At the LAK level, C4 Cr3 Ta3 (No. 164) (at 5 GPa) shows a calculated electronic band gap of 0.00 eV.
According to revTPSS, As1 Ga1 In1 Sb1 (No. 160) (+1.5% uniaxial strain along [0001]) has an E(ε) − E(0) of 1.667 meV atom⁻¹ and a longitudinal stress in uniaxial tension (+) or compression (−) of 1.386 GPa.
According to MACE-MPA-0 (machine-learned potential), Hf2Ti2CN3 (Pmm2) (remark: without LO-TO splitting) has a top zone-centre optical mode of 571 cm^-1.
At the PBE+D3(BJ) level, Au1 F5 K2 (No. 63) shows a calculated Eg (direct) of 0.812 eV.
According to GGA-PBEsol, Ga3InN4 (P-43m) has a calculated electronic band gap of 0.98 eV. In the lab, Ga3InN4 (alloy, P63mc) shows a band gap of 2.55 eV (film, 105 nm, 295 K, optical transmission).
According to GGA-PBE, As1 Ga1 In1 N1 (No. 156) (+3.6% uniaxial strain along [1-100], other dimensions held) (remark: doubtful: it includes the strain energy of another functional's geometry) has an E(ε) − E(0) of -10.17 meV atom⁻¹.
According to r²SCAN+rVV10, Mo4 S1 Se1 Te6 (No. 156) (-0.8% biaxial strain in the (0001) plane) has a strain along the (0001) plane normal of 0.398 %.
According to optB86b-vdW, phenacite-type Ge₃N₄ (remark: doubtful: it includes the strain energy of another functional's geometry) has a relative energy vs. the I-43d polymorph of -38.78 meV atom⁻¹.